Computed values

[SevenNet-0 (machine-learned potential)] PtCu2Te6 in P-31m: formation energy = -0.18 eV per atom
[rev-vdW-DF2] rhombohedral Al1 Ge2 O6 Ta1 in R3̄, R3̄-ordered, unlike-pair fraction 0%: volume = 12.7 Å³ per atom
[r2SCAN+D3(BJ)] CH3F2NOS in P-1, at 1 GPa: lattice constant a = 4.939 Å, lattice constant b = 6.080 Å, lattice constant c = 6.749 Å, density = 2.069 g/cm³, mean distance to the nearest neighbour = 1.309 Å, shortest distance from O to its first shell of neighbours = 1.415 Å; vs measured: CH3F2NOS (P-1): a = 5.22, b = 6.383, c = 7.041 Å (single crystal, 140 K, single-crystal X-ray diffraction, on the paper's own axes)
[HSE06] rhombohedral As1 B2 K1 O6 in R3̄: elastic constant C33 = 68.66 GPa, elastic constant C44 = 21.02 GPa, Poisson's ratio (Hill average) = 0.235, longitudinal speed of sound in a polycrystal = 6.420 km/s, transverse speed of sound in a polycrystal = 3.778 km/s, elastic Debye temperature = 550.6 K